Calculations on rhombohedral graphite (carbon) (R-3m) (initial space group R-3m, form 1) with GFN1-xTB (tight binding) yield a Hill-averaged shear modulus GH of 110.1 GPa, an E_VRH of 274.4 GPa, a ΔE vs. the cubic diamond phase of 212.2 meV atom⁻¹ and a Poisson's ratio νH in the Hill approximation of 0.246. In experiments on C (Fd-3m), the Young's modulus is 1143 GPa (single crystal). In experiments on C (diamond, Fd-3m), the shear modulus is 535 GPa (Voigt-Reuss-Hill average) and the Poisson's ratio is 0.068 (from Voigt-averaged single-crystal constants).
Calculations on cubic SnTiO3 (Pm-3m) with DFT-LDA yield a Hill-averaged shear modulus GH of 98.24 GPa, an E_VRH of 254.1 GPa, an elastic tensor component C11 of 348.7 GPa, an elastic tensor component C12 of 133.2 GPa and an elastic tensor component C44 of 92.37 GPa.
With MACE-MPA-0+D3(BJ) (machine-learned potential), we obtain for In3GaAs2Bi2 (P-4m2) (on the lattice of In3GaAs2Sb2) a Hill-averaged shear modulus GH of 13.95 GPa, an E_VRH of 38.98 GPa, an elastic tensor component C11 of 83.75 GPa, an elastic tensor component C12 of 44.91 GPa, an elastic tensor component C13 of 59.45 GPa and an elastic tensor component C33 of 74.53 GPa.
With MACE-MPA-0 (machine-learned potential), we obtain for InGaAl2Sb4 (Pm) a Hill-averaged shear modulus GH of 22.76 GPa and an E_VRH of 58.92 GPa.
With PET-OMat-S (machine-learned potential), we obtain for PtNiCu2Al4 (Pmm2) a Hill-averaged shear modulus GH of 43.22 GPa, an E_VRH of 117.7 GPa, a Poisson's ratio νH in the Hill approximation of 0.361, a polycrystalline longitudinal sound velocity of 5.120 km s⁻¹, a transverse sound velocity vt of the polycrystalline aggregate of 2.387 km s⁻¹ and a Debye temperature from elastic constants of 337.1 K.
Calculations on YPtSn (F-43m) with PET-OMat-S (machine-learned potential) yield a Hill-averaged shear modulus GH of 14.99 GPa, an E_VRH of 42.45 GPa, an elastic tensor component C11 of 118.4 GPa, an elastic tensor component C12 of 66.47 GPa, an elastic tensor component C44 of 10.20 GPa and a Poisson's ratio νH in the Hill approximation of 0.416.
Calculations on trigonal Ga3P2Sb (P3m1) with PBE+D3(BJ) (remark: doubtful: the k-mesh, or the interpolation on it, may be too coarse) yield a Hill-averaged shear modulus GH of 29.87 GPa, an E_VRH of 78.39 GPa, an elastic tensor component C11 of 108.8 GPa, an elastic tensor component C12 of 61.87 GPa, a Poisson's ratio νH in the Hill approximation of 0.312 and an empirical Vickers hardness estimate of 4.510 GPa.
With PET-OMAD-S+D3(BJ) (machine-learned potential), we obtain for tetragonal NaGaTe2 (I4/mcm) (fixed NaInTe2 cell) a Hill-averaged shear modulus GH of 9.95 GPa, an E_VRH of 25.52 GPa, an elastic tensor component C11 of 27.40 GPa, an elastic tensor component C12 of 20.65 GPa, an elastic tensor component C13 of 5.50 GPa and an elastic tensor component C33 of 60.20 GPa.